Experiment gives unstrained Sn3Pd (Cmce) a volume of 22.60 Å³/atom (diffraction). We ran PBEsol on Sn3Pd (space group Pmmn, no. 59) ((001) plane strained biaxially by -0.5%) and found that its volume is 23 Å³ per atom.

When BeMg5SSe5 (space group R3, no. 146) is calculated with PET-MAD-S 1.6 (machine-learned potential), the shear modulus (Hill average) is 20.56 GPa, the Young's modulus (Hill average) is 54.50 GPa, the elastic constant C11 is 82.86 GPa, the elastic constant C12 is 40.73 GPa, the elastic constant C13 is 34.44 GPa and the elastic constant C33 is 82.85 GPa.

When MgZnSe2 (space group P3m1) is calculated with PBEsol, the electron effective mass is 0.13 electron masses.

We ran HSE06 on CaSiN2 (space group I-42d) and found that its lattice constant a is 5.223 Å, its lattice constant c is 7.031 Å, its density is 3.331 g/cm³ and its mean distance to the nearest neighbour is 1.918 Å.

When C27H22N2O (space group P-1, no. 2) is calculated with HSE06+D3(BJ), the calculated band gap is 2.6 eV.

When Pb2H6Zn (space group P21/c) is calculated with optB88-vdW, the formation energy is 0.3 eV per atom.

When NiPtCo6 (space group Pmm2, no. 25) is calculated with EAM (force field), the shear modulus (Hill average) is 63.03 GPa, the Young's modulus (Hill average) is 170.7 GPa, the Poisson's ratio (Hill average) is 0.354, the longitudinal speed of sound in a polycrystal is 5.021 km/s, the transverse speed of sound in a polycrystal is 2.386 km/s and the elastic Debye temperature is 355.2 K.

We ran MACE-MPA-0 (machine-learned potential) on Ta7Pt (space group I4/mmm) and found that its lowest optical phonon at the zone centre (negative if imaginary) is 86.60 cm⁻¹.